Computed values

Formula & Space group & Case & Functional & Remark & Result & lab value \\
\hline
hcp zinc metal & - & Ga$_{Zn}$ defect, 1 in 36 & DFT-r2SCAN & - & density of states N(E) averaged over approximately E$_{F}$ ± 0.4 eV 0.179 states/eV per atom & - \\
CdHgSSe & P3m1 & I$_{Se}$ defect, 1 in 9 & SevenNet-l3i5 (machine-learned potential) & - & substitution energy 0.0 eV & - \\
Au$_{5}$Sb & R32 & neutral v$_{Au}$ defect (next to 9 Au and 3 Sb), 24-atom cell & DFT-PBEsol & - & avg. 1NN radial relaxation around the defect (+ outward, − inward) -0.067 Å; maximum host-atom displacement Δr$_{max}$ 0.285 Å & - \\
Fe2SeTe & P-6m2 & (11-20) surface, 3.9 Å film & DFT-PBEsol & - & density of states N(E) averaged over approximately E$_{F}$ ± 0.2 eV 1.436 states/eV per atom; spin polarization around the Fermi energy -47.58 %; maximum local spin moment 1.369 μ_B & - \\
ZrNbCN(11$\bar{2}$0) surface & P3m1 & 9.4 Å film & DFT-PBEsol & - & mean nearest-neighbour distance 2.144 Å; slab thickness d between the centres of the outermost atoms 7.907 Å; minimum distance between any two atoms 2.049 Å & - \\
TiNiSi$_{2}$ & P4/mmm & neutral v$_{Ti}$ defect, 32-atom cell & PW91 & - & density of states N(E) averaged over approximately E$_{F}$ ± 0.4 eV 0.512 states/eV per atom & - \\
Al$_{4}$PAs$_{2}$Sb & Pmm2 & neutral P$_{Al}$ defect (next to 2 As, 1 P and 1 Sb), 32-atom cell & HSE06@PBE & - & computed largest spacing between adjacent energy levels near the Fermi level 0.512 eV; computed E$_{LUMO}$ − E$_{HOMO}$ 0.512 eV & - \\
SnSiO4 & Cmmm & (010) surface, 6.5 Å film & PBEsol+D3(BJ) & - & E$_{vac}$ − E$_{VBM}$ 7.6 eV & - \\
Ca$_{2}$SbCl(11$\bar{2}$0) surface & P3m1 & 6.9 Å film & HSE06@PBE & - & E$_{vac}$ − E$_{VBM}$ 4.2 eV & - \\
perovskite CaNiH$_{3}$ & - & - & SCAN & - & cell volume per atom 9 Å³/atom & volume = 8.96 Å³/atom (diffraction) \\
CoFe & P-6m2 & (11-20) surface, 5.0 Å film & DFT-r2SCAN & - & workfunction 4.2 eV & - \\
TiGeO4 & Cmmm & (010) surface, 9.6 Å film & DFT-PBEsol & - & E$_{vac}$ − E$_{CBM}$ 6.7 eV & - \\
InAlAs$_{2}$ & R3m & neutral Al$_{As}$ defect (next to 1 Al and 3 In), 32-atom cell & LAK & - & computed largest spacing between adjacent energy levels near the Fermi level 0.482 eV; computed E$_{LUMO}$ − E$_{HOMO}$ 0.000 eV & - \\
V12SnGeSi2 & Fm-3 & - & DFT-PBEsol & doubtful & density of states N(E) averaged over approximately E$_{F}$ ± 0.4 eV 1.098 states/eV per atom & - \\
NiFe(11$\bar{2}$0) surface & P$\bar{6}$m2 & 7.4 Å film & DFT-PBEsol & - & mean nearest-neighbour distance 2.415 Å; slab thickness d between the centres of the outermost atoms 6.123 Å; minimum distance between any two atoms 2.406 Å & - \\
B-type scandium sesquioxide(1 0 0) surface & C2/m & 4.3 Å film & DFT-PBE & - & E$_{vac}$ − E$_{VBM}$ 5.6 eV & - \\
GeSiO4 & P21/c & (001) surface, 7.1 Å film & vdW-DF-cx & - & E$_{vac}$ − E$_{VBM}$ 7.1 eV & - \\
trigermanium tetranitride & P31c & neutral v$_{N}$ defect (site 3 of 4), 28-atom cell & DFT (LDA) & doubtful & cell spin magnetic moment 0.365 μ_B; maximum local spin moment 0.063 μ_B & - \\
Li$_{4}$Br$_{3}$Cl & Pm$\bar{3}$m & Te$_{Br}$ defect, 1 in 12 & DFT-PBE & - & substitution energy 3.1 eV & - \\
In3AlN4 & P3m1 & (11-20) surface, 5.1 Å film & DFT-PBE & - & E$_{vac}$ − E$_{CBM}$ 4.7 eV & - \\
zinc-blende GaAs & F-43m & Fe substituting for Ga, 1 in 16 & DFT-PBE & - & substitution energy 1.8 eV & - \\
SnCdTe$_{2}$(11$\bar{2}$0) surface & R$\bar{3}$m & 8.7 Å film & DFT (LDA) & - & workfunction 4.6 eV & - \\
Sr$_{4}$ZrTi$_{3}$O$_{12}$ & Im$\bar{3}$m & - & SevenNet-0+D3(BJ) (machine-learned potential) & - & formation enthalpy -3.3 eV atom⁻¹ & - \\
AgSe$_{3}$ & Im$\bar{3}$m & - & DFT-PBEsol & - & formation enthalpy 0.0 eV atom⁻¹ & - \\
NbTa(1 0 0) surface & Cmmm & 9.8 Å film & DFT-PBEsol & - & mean nearest-neighbour distance 2.757 Å; slab thickness d between the centres of the outermost atoms 7.889 Å; minimum distance between any two atoms 2.711 Å & - \\
ruthenium diselenide & Pa$\bar{3}$ & - & DFT-PBEsol & - & formation enthalpy -0.5 eV atom⁻¹ & formation enthalpy = -38.6 kcal/mol (298 K) \\
SrMg$_{2}$ & P6$_{3}$/mmc & - & DFT (LDA) & - & unit-cell edge length a 6.341 Å; lattice parameter c 10.01 Å & a = 6.43, c = 10.47 Å (C14 (MgZn2 type)) \\
VMo$_{3}$Te$_{4}$S$_{4}$ & Pm & - & r2SCAN+D3(BJ) & - & cell volume per atom 21 Å³/atom & - \\
La2CuAl7 & P4mm & Fe substituting for Cu, 1 in 4 & DFT-PBEsol & - & density of states N(E) averaged over approximately E$_{F}$ ± 0.4 eV 0.386 states/eV per atom & - \\
MgH$_{2}$O$_{2}$ & - & Li$_{Mg}$ defect in a sheet, 1 in 7 & DFT-r2SCAN & - & cell spin magnetic moment 1 μ_B; maximum local spin moment 0.099 μ_B & - \\
TaVO$_{5}$ & Pnma & neutral Va$_{V}$ defect, 28-atom cell & DFT-HSE06 & - & cell spin magnetic moment 3 μ_B & - \\
SnGe$_{3}$(11$\bar{2}$0) surface & P3m1 & 8.3 Å film, hydrogen-capped & DFT (LDA) & - & E$_{vac}$ − E$_{CBM}$ 3.5 eV & - \\